DFT results

Q: What does r²SCAN+rVV10 give for AsF$_{6}$Hg$_{2}$ (space group I4/mmm)?
A: The volume is 17.6 Å³ per atom.

Task: estimate the HSE06+D3 result for monoclinic InSe (space group C2/m).
Answer: volume 24.9 Å³ per atom

Q: What does r2SCAN give for HgSiF6 (space group Fm-3m)?
A: The volume is 15.7 Å³ per atom.

Q: What does r2SCAN give for BeCu$_{2}$GeS$_{4}$ (space group I$\bar{4}$)?
A: The volume is 17.1 Å³ per atom.

Task: estimate the r2SCAN result for beryllium silicate (space group Pnma).
Answer: volume 8.7 Å³ per atom
Experimentally, Be2SiO4 (R-3) has a volume of 8.82 Å³/atom (diffraction).

Q: What does r2SCAN give for AsS$_{3}$Y$_{4}$ (space group I4/mmm)?
A: The volume is 22.0 Å³ per atom.

Task: estimate the r²SCAN+rVV10 result for Cd5Se4S (space group P3m1).
Answer: volume 27.7 Å³ per atom

Q: What does r²SCAN+rVV10 give for Ru$_{5}$Te$_{12}$Zn$_{2}$ (space group Pmn2$_{1}$)?
A: The volume is 23.7 Å³ per atom.

Q: What does r2SCAN give for CdO$_{5}$Ti$_{2}$ (space group Cmcm)?
A: The volume is 12.4 Å³ per atom.

Task: estimate the r²SCAN+rVV10 result for sodium metavanadate (space group R$\bar{3}$).
Answer: volume 11.2 Å³ per atom
In the lab, NaVO3 (Cc) shows a volume of 13.74 Å³/atom (diffraction).

Q: What does r2SCAN give for B$_{4}$NScTi$_{4}$Zn (space group Pmmm)?
A: The volume is 11.0 Å³ per atom.

Q: What does r2SCAN give for CaLi$_{2}$O$_{4}$Ti (space group I$\bar{4}$2m)?
A: The volume is 11.1 Å³ per atom.

Q: What does r2SCAN give for orthorhombic perovskite scandium aluminate?
A: The volume is 9.3 Å³ per atom.
In the lab, it shows a volume of 9.30 Å³/atom (293 K, diffraction).

Task: estimate the HSE06 result for B$_{2}$O$_{12}$Pd$_{3}$Zn$_{6}$ (space group Cmmm).
Answer: volume 12.2 Å³ per atom

Task: estimate the r²SCAN+rVV10 result for CsF$_{9}$NaO$_{2}$Y$_{3}$ (space group P$\bar{6}$m2).
Answer: volume 15.8 Å³ per atom

Q: What does r²SCAN+U give for Ca$_{2}$O$_{6}$VW (space group P2$_{1}$/c)?
A: The volume is 11.7 Å³ per atom.

Q: What does r2SCAN give for Sc3Hf6Ir6PdPt2Bi3Sb6 (space group Imm2)?
A: The volume is 21.4 Å³ per atom.

Q: What does r²SCAN+U give for Nb3MoO8 (space group Cm)?
A: The volume is 13.9 Å³ per atom.

Task: estimate the r2SCAN result for BeNd$_{2}$O$_{5}$Ra (space group I4/mcm).
Answer: volume 13.8 Å³ per atom

Task: estimate the r2SCAN result for BC$_{2}$Ta$_{3}$ (space group Cmcm).
Answer: volume 11.2 Å³ per atom

Task: estimate the PBEsol result for AgCa$_{8}$Pd$_{7}$ (space group Pm$\bar{3}$m).
Answer: volume 21.2 Å³ per atom

Q: What does r²SCAN+U give for Ac$_{2}$CuO$_{4}$ (space group I4/mmm)?
A: The volume is 15.8 Å³ per atom.

Task: estimate the SCAN result for Ba$_{2}$GaH$_{2}$LiP$_{2}$SSr (space group Pmm2).
Answer: volume 20.8 Å³ per atom

Q: What does HSE06 give for ordered Hg$_{0.5}$Zn$_{0.5}$Te (space group Pna2$_{1}$)?
A: The volume is 32.0 Å³ per atom.

Q: What does r²SCAN+rVV10 give for ordered Cd$_{0.5}$Zn$_{0.5}$Sb$_{2}$ (space group F222)?
A: The volume is 29.2 Å³ per atom.

Q: What does optB86b-vdW give for InTl$_{2}$ (space group P6$_{3}$/mmc)?
A: The volume is 28.8 Å³ per atom.

Task: estimate the r²SCAN+U result for Fe$_{12}$O$_{13}$ (space group P$\bar{1}$).
Answer: volume 10.4 Å³ per atom

Q: What does revTPSS give for BaOs$_{2}$Si$_{2}$ (space group Fddd)?
A: The volume is 20.1 Å³ per atom.

Q: What does PBEsol give for HMo$_{4}$N$_{3}$ (space group P6$_{3}$/mmc)?
A: The volume is 9.7 Å³ per atom.

Task: estimate the r2SCAN result for AuSbSr$_{2}$ (space group Fm$\bar{3}$m).
Answer: volume 30.7 Å³ per atom

Q: What does r²SCAN+rVV10 give for 4H-aluminum nitride?
A: The volume is 10.4 Å³ per atom.

Q: What does r2SCAN give for B$_{2}$Fe$_{5}$Ni (space group Amm2)?
A: The volume is 9.9 Å³ per atom.